Computed values

YNiSi (P4/nmm)
functional: OFR2
V/N: 17.4 Å³ per atom

GaMo$_{2}$C MAX phase (#194), biaxially strained by +1% in the (0001) plane
functional: LDA
V/N: 12.9 Å³ per atom

NiIn4Cu2 (I4/mmm)
functional: r²SCAN
V/N: 17.9 Å³ per atom

Cr2InB2 (Cmmm)
functional: PET-OMat-S (machine-learned potential)
V/N: 10.9 Å³ per atom

AuPd$_{2}$Sc$_{3}$ (#123)
functional: mBEEF
V/N: 18.4 Å³ per atom

Sn$_{3}$CdO$_{4}$ (#38), biaxially strained by -1% in the (001) plane
functional: rVV10
V/N: 18.1 Å³ per atom

La2NiSi3 (Pmm2)
functional: r²SCAN
V/N: 21.0 Å³ per atom

MgAs$_{2}$O$_{6}$ (#12)
functional: HISS+SOC
V/N: 12.3 Å³ per atom

Ag$_{5}$Se (#189)
functional: MACE-MPA-0 (machine-learned potential)
V/N: 18.5 Å³ per atom

Al$_{2}$SrBa$_{2}$As$_{4}$ (#12)
functional: r²SCAN+D3(BJ)-ATM
V/N: 27.9 Å³ per atom

BiY$_{2}$O$_{2}$ (#139), biaxially strained by +1.2% in the (100) plane
functional: PBEsol
V/N: 19.9 Å³ per atom

InGa2AlP4 (P-42m)
functional: r²SCAN
V/N: 21.6 Å³ per atom

Mg$_{6}$S$_{5}$ (#12)
functional: N12
V/N: 17.7 Å³ per atom

delafossite AgAlO2 (R-3m), at 12 GPa
functional: PBEsol
V/N: 10.3 Å³ per atom
measured: AgAlO2 (P63/mmc) at ambient pressure: volume 11.09 Å³/atom (diffraction)

ScGe$_{2}$SbSe$_{5}$ (#8)
functional: HSE06
V/N: 25.4 Å³ per atom

Al$_{4}$Ga$_{2}$CuLa (#123)
functional: HSE06
V/N: 18.7 Å³ per atom